r2SCAN run on CuNd3S7Sn in P63 (remark: signs depend on the cell's orientation) finished: piezoelectric constant e14 = 0.04 C/m², piezoelectric constant e15 = 0.15 C/m², piezoelectric constant e31 = 0.23 C/m², piezoelectric constant e33 = -1.36 C/m²
r2SCAN run on hieratite (potassium fluorosilicate) finished: ε_∞ = 1.86, ε_ion = 3.12, RI = 1.36, optical anisotropy Δn = 0.000, below-gap reflectance = 0.024, optical polarizability = 6.92 Å³ per formula unit [experimental value: refractive index = 1.339 (single crystal, at 589 nm, 298 K)]
r²SCAN+rVV10 run on AgBi2F12 in P-1 finished: volume = 14.2 A^3/atom [experimental value: volume = 15.20 Å³/atom (diffraction)]
r²SCAN + spin-orbit coupling run on B2BaHfO6 in R-3c, positive charge carriers (holes) finished: absolute Seebeck coefficient S(T = 300 K) at doping level N = 1e+18 cm⁻³ = 666 uV/K, absolute Seebeck coefficient S(T = 300 K) at doping level N = 1e+19 cm⁻³ = 468 uV/K, absolute Seebeck coefficient S(T = 300 K) at doping level N = 1e+20 cm⁻³ = 272 uV/K, absolute Seebeck coefficient S(T = 300 K) at doping level N = 1e+21 cm⁻³ = 97 uV/K
r²SCAN + spin-orbit coupling run on Cl6Cs4Pb in R-3c, n-type conduction (remark: The electrons are so heavy that they may hop rather than move in bands, which the calculation assumes) finished: absolute Seebeck coefficient S(T = 300 K) at doping level N = 1e+18 cm⁻³ = -692 uV/K, absolute Seebeck coefficient S(T = 300 K) at doping level N = 1e+19 cm⁻³ = -493 uV/K, absolute Seebeck coefficient S(T = 300 K) at doping level N = 1e+20 cm⁻³ = -294 uV/K, absolute Seebeck coefficient S(T = 300 K) at doping level N = 1e+21 cm⁻³ = -89 uV/K
r2SCAN run on LiN3Si2 in Cmc21, evaluated at temperature T = 600 K finished: 50% quantile of the κ_L-weighted phonon frequency distribution = 153 1/cm, 90% quantile of the κ_L-weighted phonon frequency distribution = 332 1/cm
r2SCAN run on CaGe2N4Sr in I-4 (remark: signs depend on the cell's orientation) finished: Pockels coefficient r63 = -3.27 pm/V, Pockels coefficient r41 = -2.20 pm/V, Pockels coefficient r51 = 0.25 pm/V, Pockels coefficient r13 = 0.09 pm/V
r2SCAN run on Na6P4W in P63mc finished: computed direct band gap = 1.55 eV, computed band gap including spin-orbit coupling = 1.44 eV
r2SCAN run on langasite-type SNGS, evaluated at temperature T = 600 K finished: lattice thermal conductivity along the a axis = 1.2 W/mK, lattice thermal conductivity along the b axis = 1.2 W/mK, LTC along the c-axis = 1.5 W/mK
r²SCAN + spin-orbit coupling run on Mg3V2O8 in R-3m, electrons (remark: The electrons are so heavy that they may hop rather than move in bands, which the calculation assumes) finished: peak τ-scaled power factor σS²/τ at 300 K = 19 ×10¹⁰ W/(m K² s), peak τ-scaled power factor σS²/τ at 600 K = 19 ×10¹⁰ W/(m K² s), peak τ-scaled power factor σS²/τ at 900 K = 18 ×10¹⁰ W/(m K² s)
r²SCAN + spin-orbit coupling run on AgBiSr in P63/mmc, n-type conduction (remark: The undoped crystal's own electrons and holes change the coefficient by 10 μV/K or more up to 10²⁰ per cm³ at 300 K, up to 10²⁰ at 600 K and up to 10²⁰ at 900 K, and the second set's often at heavier doping and lower temperature too. Those values hang on the overlap, and on giving electrons and holes the same relaxation time. r2SCAN can close a real gap) finished: absolute Seebeck coefficient S(T = 300 K) at doping level N = 1e+18 cm⁻³ = -53 uV/K, absolute Seebeck coefficient S(T = 300 K) at doping level N = 1e+19 cm⁻³ = -71 uV/K, absolute Seebeck coefficient S(T = 300 K) at doping level N = 1e+20 cm⁻³ = -108 uV/K, absolute Seebeck coefficient S(T = 300 K) at doping level N = 1e+21 cm⁻³ = -29 uV/K
HSE06 + spin-orbit coupling run on stannum indium sulfide (In4SnS8) in R3m finished: intrinsic thermopower at 900 K = -573 uV/K